Within MACE-MPA-0 (machine-learned potential), Ag2Ni3Sn2 (space group Cm) (-4.5% biaxial strain in the (010) plane, other dimensions held) is found to have an energy difference ΔE with respect to the unstrained lattice of 48.37 meV/atom and an average in-plane normal stress (+ tensile, − compressive) of -11.53 GPa.
Within DFT (LDA), GaTaO4 (space group P1) is found to have an atomic volume of 13.9 Å3/atom.
MnP-type IrSi (at 10 GPa) was studied in DFT (LDA), where its D(E) averaged from about 0.2 eV below to about 0.2 eV above EF equals 0.351 states/eV per atom.
Within PET-MAD-S 1.6+D3(BJ) (machine-learned potential), GaAl2F9 (space group P4/mmm) is found to have a ΔHf of -3.54 eV/atom.
tetragonal Al2 Ir1 Rh1 (space group P4/mmm) (+1% biaxial strain in the (001) plane) was studied in DFT (LDA), where its lowest optical-branch frequency at the BZ center (negative for an imaginary mode) equals 123.5 cm^-1.
orthorhombic Hf1 O8 Si3 (space group C222) was studied in DFT-PBEsol (remark: doubtful), where its harmonic mean of the directional hole effective masses equals 2.414 mₑ.
tetragonal Al2 Ga1 In1 N4 (space group P-42m) (+4.5% shear strain between [110] and [001]) was studied in r2SCAN+D3(BJ), where its lowest optical-branch frequency at the BZ center (negative for an imaginary mode) equals 159.8 cm^-1, its average high-frequency dielectric constant equals 5.199 and its n∞ (orientational average) equals 2.280.
Within DFT-PBEsol, hexagonal Cr1 P1 Ti1 (space group P-62m) (at 15 GPa) is found to have an atomic volume of 11.7 Å3/atom. In the lab, Cr1 P1 Ti1 (P-62m) at ambient pressure shows a volume of 12.96 Å³/atom (diffraction).
Within DFT-PBEsol, Mg4GeBr4 (space group P-43m) is found to have a volumetric mass density of 3.107 g/cc, a mean nearest-neighbour distance of 2.735 Å, an a-axis length of 6.395 Å and an average distance from the Mg site to its 5 nearest neighbors of 2.791 Å.
Within DFT-PBEsol, phenacite-type Ge3N4 is found to have a volumetric mass density of 5.258 g/cc, a mean nearest-neighbour distance of 1.836 Å, an a-axis length of 8.051 Å, a lattice parameter c of 3.082 Å and a shortest interatomic distance involving Ge of 1.834 Å. Experiment gives Ge3N4 (P63/m) a = 8.028, c = 3.077 Å (β). Experiment gives Ge3N4 (phase not stated) a density of 5.25 g/cm³ (300 K).
rhombohedral Ag1 Li1 Nb2 O6 (space group R3) was studied in DFT-PBEsol, where its volumetric mass density equals 5.762 g/cc, its mean nearest-neighbour distance equals 1.959 Å, its a-axis length equals 5.338 Å, its lattice parameter c equals 13.89 Å and its average distance from the Ag site to its 6 nearest neighbors equals 2.496 Å.
Within DFT-PBE, tetragonal C1 Hf2 N1 (space group P4/mmm) is found to have an atomic volume of 12.1 Å3/atom.